Computed values

According to r2SCAN+rVV10, orthorhombic Cu<sub>2</sub>Pd<sub>3</sub>CaAs<sub>3</sub> in Cmcm, No. 63 (nonmagnetic calculation) has a ρ<sub>calc</sub> of 7.70 g/cm^3, an atomisation energy per atom of 4.12 eV/atom and a DOS(E<sub>F</sub>) of 0.351 per eV per atom.
According to r2SCAN, tetragonal BePtC<sub>2</sub>N<sub>2</sub> in P4<sub>2</sub>/mmc, No. 131 has a volume per atom of 11 Å³/atom.
According to PBEsol+DMFT at 600 K with U = 6.8 eV and a fixed double counting, hexagonal Co<sub>4</sub>ThB in P6/mmm, No. 191 (u: 6.8, double counting: fixed, kelvin: 600) has a magnetic-ion character at the poorer band edge in DMFT, set to 0 if gapless or if a wide band determines the gap of 0.0 %.
According to r2SCAN+rVV10, RbAuF6 in R-3 has a G-modulus of 12 GPa and a Young's modulus of elasticity of 30 GPa.
According to HSE06, monoclinic RhAuRb<sub>2</sub>I<sub>6</sub> in P2<sub>1</sub>/c, No. 14 has a theoretical smallest direct band-gap energy E<sub>g</sub>,dir of 0.91 eV.
According to HSE06, LuSCl in Pmmn has a theoretical smallest direct band-gap energy E<sub>g</sub>,dir of 3.86 eV.
According to r2SCAN+rVV10, monoclinic VTiAgSe<sub>4</sub> in P2/m, No. 10 has a volume per atom of 21 Å³/atom.
At the r2SCAN level, orthorhombic Co<sub>2</sub>MnTmSi<sub>2</sub> in Pmn2<sub>1</sub>, No. 31 (remark: 4f moments left out) shows a FM stabilisation energy with both spin configurations on a common structure of 19.0 meV per magnetic atom, a shift in FM stabilisation energy relative to antiparallel order for each 1% of volume expansion of -1.96 meV per magnetic atom, a volume change on going from antiparallel to parallel spin order of -0.54 % and a local moment size ratio m<sub>FM</sub>/m<sub>AFM</sub> of 1.00.
At the r2SCAN+U level, Sr4Mn3O9 in Immm shows a volume per atom of 13 Å³/atom.
At the PBEsol+DMFT at 600 K, paramagnetic level, orthorhombic vanadium(II) oxide in Pbcm, No. 57 (double counting: following, kelvin: 600) shows a band gap of the paramagnetic state from DMFT of 1.3 eV, a maximum single-axis long-lived local moment of the paramagnetic phase from DMFT of 2.8 μ_B and a max. local √⟨m_z²⟩ (DMFT) of 2.88 μ_B.
According to r2SCAN+rVV10, cubic ordered CuI<sub>0.75</sub>Br<sub>0.25</sub> in P-43m, No. 215 has a volume per atom of 26 Å³/atom.
At the PBE level, orthorhombic vanadium(IV) oxybromide in Imm2, No. 44 shows a ρ<sub>calc</sub> of 3.71 g/cm^3, an energy above the convex hull of competing phases of -23 meV/atom and an atomisation energy per atom of 4.23 eV/atom.
According to r2SCAN, tetragonal In<sub>7</sub>La in P4/mmm, No. 123 has a ρ<sub>calc</sub> of 7.32 g/cm^3, an atomisation energy per atom of 2.84 eV/atom and a DOS(E<sub>F</sub>) of 0.475 per eV per atom.
At the r2SCAN level, monoclinic Mn<sub>2</sub>CrK<sub>3</sub>P<sub>3</sub> in C2/m, No. 12 shows a theoretical band gap E<sub>g</sub> of 0.0 eV.
According to r2SCAN+U, monoclinic FeLiGe<sub>2</sub>O<sub>6</sub> in C2/c, No. 15 has a volume per atom of 11 Å³/atom. When FeLiGe2O6 (P21/c) is measured, the volume is 11.13 Å³/atom (diffraction).
At the r2SCAN level, tetragonal zinc molybdenum oxide in I-4, No. 82 shows a ρ<sub>calc</sub> of 2.50 g/cm^3, an energy above the convex hull of competing phases of 43 meV/atom and an atomisation energy per atom of 5.02 eV/atom. Measurements on ZnMoO4 (P-1) find a density of 4.34 g/cm³.
At the r2SCAN level, orthorhombic V<sub>4</sub>Na<sub>3</sub>O<sub>8</sub> in Pmm2, No. 25 shows a volume per atom of 11 Å³/atom.
According to r2SCAN, CaMn3V4O12 in Im-3 has a ρ<sub>calc</sub> of 4.98 g/cm^3, an energy above the convex hull of competing phases of -2 meV/atom, an atomisation energy per atom of 5.80 eV/atom and a DOS(E<sub>F</sub>) of 0.48 per eV per atom.
According to r2SCAN+rVV10, tetragonal CdPbCl<sub>4</sub> in I4<sub>1</sub>/amd, No. 141 has a ρ<sub>calc</sub> of 5.04 g/cm^3, an energy above the convex hull of competing phases of 137 meV/atom and an atomisation energy per atom of 2.92 eV/atom.
According to PBE, tetragonal CuRh<sub>4</sub>Ni<sub>3</sub> in P-4m2, No. 115 has a magnetic moment of 0.0 μB/atom.
At the r2SCAN level, monoclinic Be<sub>7</sub>O<sub>6</sub>F<sub>2</sub> in Cm, No. 8 shows a ρ<sub>calc</sub> of 2.88 g/cm^3, an energy above the convex hull of competing phases of 46 meV/atom and an atomisation energy per atom of 6.04 eV/atom.
According to r2SCAN+U+rVV10, rhombohedral MnHg<sub>3</sub>O<sub>2</sub>F<sub>6</sub> in R-3m, No. 166 has a heat of formation of -1.7 eV/atom.
At the r2SCAN+rVV10 level, monoclinic ThBaBr<sub>6</sub> in C2/c, No. 15 shows a ρ<sub>calc</sub> of 4.84 g/cm^3, an energy above the convex hull of competing phases of 61 meV/atom and an atomisation energy per atom of 4.32 eV/atom.
According to G0W0 with the Bethe-Salpeter equation (from r2SCAN), Na7NbSiSe8 in P-4 has a theoretical G0W0+BSE optical gap of 2.48 eV, a lowest direct exciton energy (G0W0+BSE) of 2.54 eV and a theoretical excitonic binding energy entering the optical bandgap of 0.85 eV.